Simulation summary

Q: What does HSE06 give for the (1 0 0) face of BaHgAsF in P4/nmm, No. 129 (8.9 Å film)?
A: The ionization potential (IP) is 3.72 eV.

Task: estimate the PBEsol result for the (110) surface of YZr2Ga in Cmcm (8.3 Å film).
Answer: N(E) within ~0.2 eV of EF 1.187 states/eV per atom

Task: estimate the PBEsol result for the neutral Ag vacancy (VAg) in Ca₅Ag in C2/m, No. 12 (36-atom cell).
Answer: N(E) within ~0.4 eV of EF 1.126 states/eV per atom

Task: estimate the r2SCAN+SOC result for a Sb atom occupying a Te lattice site (SbTe) (site 2 of 2) in LaY₂In₃Te₆ in C2/m, No. 12 (1 in 18).
Answer: calculated highest occupied to lowest unoccupied eigenvalue gap 0.000 eV

Q: What does BEEF-vdW give for Tl₂LiAgI₂Cl₂ in Pmm2, No. 25?
A: The Γ-point frequency of the computational cell's topmost phonon branch is 308.8 cm⁻¹.

Q: What does MACE-MPA-0 (machine-learned potential) give for InGa2Al2P5 in I-4m2?
A: The G_VRH is 40.47 GPa, the VRH Young's modulus is 104.6 GPa, the single-crystal elastic constant C11 is 147.2 GPa, the single-crystal elastic constant C12 is 39.81 GPa, the single-crystal elastic constant C13 is 66.78 GPa and the single-crystal elastic constant C33 is 115.9 GPa.

Task: estimate the rVV10 result for AlGeTe₃ in P-31m, No. 162.
Answer: enthalpy of formation -0.21 eV/atom

Q: What does LDA give for Ba2CuAgF12 in C2/m?
A: The N(E) within ~0.4 eV of EF is 0.517 states/eV per atom.

Q: What does r2SCAN give for the (11-20) face of Rh₃Cu in R-3m, No. 166 (13.3 Å film)?
A: The electron work function is 4.59 eV.

Task: estimate the LDA result for La₂Ni₃Au₄ in Fmmm, No. 69.
Answer: N(E) within ~0.4 eV of EF 0.557 states/eV per atom

Q: What does mTASK give for the (1 0 0) face of Zr₂Sn in Pnma, No. 62 (11.8 Å film)?
A: The N(E) within ~0.2 eV of EF is 0.831 states/eV per atom.

Task: estimate the HSE06 result for CsNa₂H₂F in Immm, No. 71.
Answer: calculated lowest direct bandgap 4.048 eV and hole effective mass (harmonic mean over directions) 0.995 m₀

Q: What does RS-DDH give for a Zn atom occupying a Ga lattice site (ZnGa) in K₂LiGaF₆ in Fm-3m, No. 225 (1 in 4) (remark: doubtful: the run may have ended in a false, metastable or unconverged electronic or spin state)?
A: The calculated largest energy gap near the Fermi level is 9.058 eV and the calculated highest occupied to lowest unoccupied eigenvalue gap is 0.000 eV.

Q: What does BEEF-vdW give for the (1 0 0) face of ScPd₂In₇ in I4/mmm, No. 139 (9.0 Å film) (remark: doubtful: it includes the strain energy of another functional's geometry)?
A: The γ_surf is 0.67 J/m².

Q: What does HISS give for the (1 0 0) face of K₂CuVSe₄ in Fddd, No. 70 (4.2 Å film)?
A: The ionization potential (IP) is 5.29 eV.

Q: What does HSE12s give for a two-dimensional (2D) nanosheet of HfZr₂S₃Te₃ in P1, No. 1 (1 layer) (remark: doubtful: this k-mesh is coarse for a metal)?
A: The CBM depth below vacuum is 4.94 eV.

Q: What does r2SCAN give for the (1 1 0) face of FeCo₂ in C2/m, No. 12 (13.6 Å film)?
A: The electron work function is 4.19 eV.

Task: estimate the r2SCAN result for the (1 1 0) face of Hg₂InSe in C2/m, No. 12 (7.8 Å film) (remark: doubtful: it includes the strain energy of another functional's geometry).
Answer: γ_surf 0.23 J/m²

Task: estimate the HSE06 result for a film with its surfaces parallel to the (110) planes of RhZn (about 10 Å thick, with Ni for the outermost Rh).
Answer: N(E) within ~0.2 eV of EF 0.338 states/eV per atom

Q: What does HISS give for the neutral Sn vacancy (VSn) (13-fold site) in Ca₂Au₃Sn₂ in C2/m, No. 12 (42-atom cell)?
A: The N(E) within ~0.4 eV of EF is 0.240 states/eV per atom.

Task: estimate the HSE12s result for the (1 1 0) face of Ta₄Rh₅In in P4/mmm, No. 123 (8.1 Å film).
Answer: calculated bandgap energy 0.00 eV

Q: What does WC give for Pb₃S₂Se in Immm, No. 71?
A: The calculated bandgap energy is 0.29 eV.

Task: estimate the PBEsol result for cubic antiperovskite Ca₃GeO.
Answer: G_VRH 53.12 GPa, VRH Young's modulus 124.5 GPa, single-crystal elastic constant C11 135.4 GPa, single-crystal elastic constant C12 27.14 GPa, single-crystal elastic constant C44 52.45 GPa and ν_VRH 0.172

Task: estimate the r2SCAN result for the (0 0 1) face of Hf₃NiGe₂ in Pnma, No. 62 (10.2 Å film).
Answer: electron work function 4.24 eV

Task: estimate the TM result for the (11-20) surface of TaAl in P63/mmc (8.7 Å film).
Answer: electron work function 3.76 eV

Task: estimate the LDA result for a neutral Sn-on-Se antisite (site 1 of 4) in SnPtSe4 in P-3m1 (48-atom cell, from the pure elements) (remark: doubtful: it includes the strain energy of another functional's geometry).
Answer: energy of formation 0.19 eV

Task: estimate the r2SCAN result for the neutral Br vacancy (VBr) (site 1 of 4) in PBr₅ in Pbcm, No. 57 (48-atom cell).
Answer: calculated largest energy gap near the Fermi level 1.512 eV and calculated highest occupied to lowest unoccupied eigenvalue gap 0.572 eV

In the lab, Bi2O2Se (I4/mmm) shows a formation enthalpy of -438 kJ/mol (give or take 0.035, at 298 K, from decomposition pressures).
Task: estimate the HSE06 result for Bi₂O₂Se in C2/c, No. 15.
Answer: enthalpy of formation -0.80 eV/atom

Q: What does HSE06 give for Cu₂Sb₂O₂SSe in P4mm, No. 99?
A: The unit-cell parameter a is 3.784 Å, the unit-cell parameter c is 8.762 Å, the mass density is 6.799 g/cc, the mean NN distance is 2.322 Å and the mean nearest-neighbour (NN) distance of antimony for a coordination number of 4 is 2.247 Å.

Q: What does HSE06 give for the (10-10) face of V₃Mo₂Cr₄ in P-3m1, No. 164 (14.4 Å film) (remark: doubtful: it includes the strain energy of another functional's geometry)?
A: The γ_surf is 3.57 J/m².

Task: estimate the r2SCAN result for a F atom occupying a N lattice site (FN) in Al₆C₃N₂ in R-3m, No. 166 (1 in 8) (remark: doubtful: the result may have an error that comes from the set-up or the analysis).
Answer: average bond length at the dopant site (4 nearest neighbors) 2.108 Å

Task: estimate the rev-vdW-DF2 result for a Ta atom occupying a Nb lattice site (TaNb) in Nb₂C in Pbcn, No. 60 (1 in 16).
Answer: N(E) within ~0.4 eV of EF 0.550 states/eV per atom